First-principles data

NaMgF3 (space group Cmcm) | SevenNet-l3i5 (machine-learned potential) | E − E(Pnma) 29.61 meV/atom
MgCo7O8 (space group P3m1), +1.5% uniaxial strain along [0001], other dimensions held | DFT-PBE (remark: not the ground state) | mean NN distance 1.978 angstrom | shortest Co–neighbor distance in the first coordination shell 1.973 angstrom | largest Co–ligand distance in the first coordination shell 2.015 angstrom
HfSnO4 (space group P4/mmm), at 8 GPa | DFT (LDA) | cell volume per atom 10 Å3/atom
Li3Cd2VO6 (space group C2/m) | PBE+U | enthalpy of formation -2.0 eV per atom
B1 lead monotelluride | DFT-PBEsol (remark: doubtful) | low-frequency dielectric constant 189 [observed: static permittivity 414 (298 K)]
Mo2N (space group I41/amd) | PBE+rVV10L (remark: doubtful: it includes the strain energy of another functional's geometry) | enthalpy of formation -0.4 eV per atom [observed: formation enthalpy -81.89 kJ/mol (powder, 298 K, combustion calorimetry)]
AgCu5Sn2 (space group Amm2) | SevenNet-l3i5 (machine-learned potential) | frequency of the lowest Γ-point optical mode (negative values denote imaginary frequencies) 42.90 cm⁻¹
CoNiTe2 (space group P-3m1), at 20 GPa | DFT-PBE | cell volume per atom 16 Å3/atom
lead zirconate titanate 50/50 (space group Imm2) | DFT-PBEsol | directionally averaged hole effective mass (harmonic mean) 0.504 m0
LaFeSi (space group P4/nmm) | DFT-PBEsol (remark: without LO-TO splitting) | highest optical phonon frequency at Γ 390 cm⁻¹
Sc2Sb2SeS3Te2, sheet | DFT-PBEsol | average in-plane Young's modulus of the sheet 66.38 N/m
ScGaAl2N4 (space group P-42m) | DFT-PBE | computed bandgap 2.9 eV
rock-salt RbF (space group Fm-3m) | DFT-PBE | cell volume per atom 24 Å3/atom [observed: volume 22.43 Å³/atom (diffraction)]
lonsdaleite (C) (space group P63/mmc), -2% biaxial strain in the (0001) plane | DFT-PBE | electron effective mass m* 0.38 m0 [observed: unstrained C (diamond, Fd-3m): electron mass 0.386 m_e (single crystal, conductivity, time-resolved cyclotron resonance)]
Pb2Ge2Se3Te3 (space group Cm) | DFT (LDA) | enthalpy of formation -0.1 eV per atom
BiAlSe3 (space group R3c) | DFT-PBE (remark: without LO-TO splitting) | highest optical phonon frequency at Γ 274 cm⁻¹
anatase titanium(IV) oxide (space group I41/amd), at 3 GPa | DFT-PBEsol | ΔV/V -1.627 %
ferrous telluride (space group Cmcm), on the lattice of VTe | WC | net magnetization 0.0 μ_B/atom
cubic perovskite cesium tribromogermanate | DFT (r2SCAN) | crystallographic density Dx 4.357 g cm⁻³ | mean NN distance 2.997 angstrom | a-axis lattice constant 5.536 angstrom | mean distance between the germanium site and the 6 closest atoms 2.768 angstrom
BaMn2Sb2 (space group I4/mmm), +2.4% uniaxial strain along [110] | DFT-PBE (remark: not the ground state) | density of states within about 0.2 eV of the Fermi energy 0.849 states/eV per atom | spin polarization ratio near the Fermi energy -42.91 % | largest single-site spin moment (m_max) 3.444 Bohr magnetons [observed: unstrained BaMn2Sb2 (tetragonal ThCr2Si2-type, I4/mmm): ordered moment 3.83 μB (single crystal, for Mn, 6 K, single-crystal neutron diffraction)]
pyrophanite (manganese metatitanate), -3% biaxial strain in the (0001) plane | DFT-PBE | computed smallest valence-to-conduction band gap at the same k-point 1.103 eV
Pd3IrPt2Ge3 (space group Pm), -3% biaxial strain in the (010) plane | PET-OMat-S (machine-learned potential) | cell volume per atom 15 Å3/atom
TiNiSi2 (space group Pmn21) | DFT-PBE | cell volume per atom 13 Å3/atom
La (space group Im-3m) | PW91 | computed bandgap 0.0 eV [observed: band gap 0 eV (γ, metallic, no gap)]
indium mononitride | DFT-PBE (remark: doubtful) | C44 42.82 GPa | polycrystalline Poisson's ratio ν (Hill average) 0.312 | Vickers hardness predicted by an empirical model 7.194 GPa | longitudinal sound velocity vl (polycrystalline) 5.184 km s⁻¹ | transverse acoustic velocity vT in polycrystalline form 2.709 km s⁻¹ | Debye temperature derived from elastic moduli 354.6 K [observed: Vickers hardness 11.2 GPa, Debye temperature 660 K (wurtzite, calorimetric, calorimetry); InN (P63mc): C44 55 GPa (film, grazing-incidence inelastic x-ray scattering)]
VP2O7 (space group P21/c), -2.4% biaxial strain in the (001) plane | DFT-PBEsol (remark: doubtful) | density of states within about 0.4 eV of the Fermi energy 0.317 states/eV per atom | spin polarization ratio near the Fermi energy 99.64 %
Cu2NiSn (space group Pm), -0.5% uniaxial strain along [100] | MACE-MPA-0 (machine-learned potential) | strain energy Es 0.124 meV/atom | uniaxial stress (tension positive) -0.575 GPa
Cu2PbSnTe4 (space group I-4), +0.8% biaxial strain in the (100) plane | SevenNet-0 (machine-learned potential) | cell volume per atom 34 Å3/atom
carborundum (space group P-6m2) | DFT-PBEsol | enthalpy of formation 1.0 eV per atom [observed: SiC (3C, F-43m): formation enthalpy -62.7 kJ/mol, or -0.325 eV/atom (298 K)]
rutile germanium(IV) oxide (space group P42/mnm) | DFT-PBE | Hill shear modulus 123.0 GPa | VRH-averaged elastic modulus E 306.9 GPa | C11 258.2 GPa | C12 140.6 GPa | C13 151.5 GPa [observed: shear modulus 150.8 GPa (rutile structure, 298 K, isotropic average), Young's modulus 378 GPa (tetragonal), C11 337.2 GPa (single crystal, ultrasonics), C12 188.2 GPa (single crystal, ultrasonics), C13 187.4 GPa (rutile structure, 298 K)]
MoS2, sheet, +1% uniaxial strain along a shortest lattice vector | non-SCC DFTB+LJ (tight binding) | electron effective mass m* 0.59 m0
AgAs2 (space group I4/mmm) | DFT-PBE | enthalpy of formation 0.2 eV per atom